| crystal | symmetry | case | method | remark | result | experimental value |
|---|---|---|---|---|---|---|
| Se2S | #4 | - | DD-r2SCANH | - | computed smallest direct gap 2.319 eV | - |
| CoNi | #62 | - | OFR2 | - | density of electronic states g(E) within roughly 0.2 eV on either side of the Fermi level 0.821 states/eV per atom; spin polarization ratio near the Fermi energy -67.30 %; highest spin magnetic moment among all atomic sites 1.792 μB | CoNi (alloy, Fm-3m): ordered moment = 1.8 μB (for Co, neutron diffuse scattering) |
| MnP-type PdSi | - | uniaxially strained by +2.25% along [010] | optB88-vdW | - | density of electronic states g(E) within roughly 0.2 eV on either side of the Fermi level 0.232 states/eV per atom | - |
| C16H16N2S4 | #2 | at a pressure of 2 GPa | HSE06+D3 | doubtful | m_h* (harmonic average over directions) 3.793 mₑ | - |
| B4PAsBiSb | #6 | - | PET-MAD-S 1.6 (machine-learned potential) | - | formation energy per atom 0.27 eV per atom | - |
| TaNbCN | #5 | - | r2SCAN | - | volume 11.1 Å³/atom | - |
| KMn2Br7 | #65 | - | TM | not the ground state; doubtful: it includes the strain energy of another functional's geometry | formation energy per atom -1.00 eV per atom | - |
| LiZnFeO3 | #5 | - | LDA | - | computed bandgap 0.24 eV | - |